Calculated properties

Within DFT (r2SCAN), Mn(NH2)2 (Ibam) is found to have a formation energy per atom of -0.36 eV/atom.

RbSi3As3 (Pmn21) was studied in hybrid DFT (HSE06), where its calculated electronic band gap equals 1.44 eV.

B3O3F3 (R3, no. 146) was studied in r²SCAN+D4, where its magnetic moment per atom equals 0.00 μB per atom.

UB2 (P6/mmm) was studied in DFT (r2SCAN), where its V/N equals 11.1 Å³/atom. Measurements on it find a volume of 11.28 Å³/atom (diffraction).

BaBiO2Cl (P-4m2, no. 115) was studied in r²SCAN+rVV10, where its formation energy per atom equals -2.28 eV/atom.

Within DFT (r2SCAN), SrMoO4 (strontium molybdate(VI)) (F-43m, no. 216) is found to have a formation energy per atom of -2.56 eV/atom. In experiments on SrMoO4 (tetragonal, I41/a), the formation enthalpy is -1559 kJ/mol.

Within DD-r²SCANH with spin-orbit coupling, double perovskite lanthanum magnesium titanate is found to have a calculated electronic band gap of 5.60 eV.

Within r²SCAN+rVV10, KVO2 (I-42d, no. 122) is found to have a magnetic moment per atom of 0.50 μB per atom.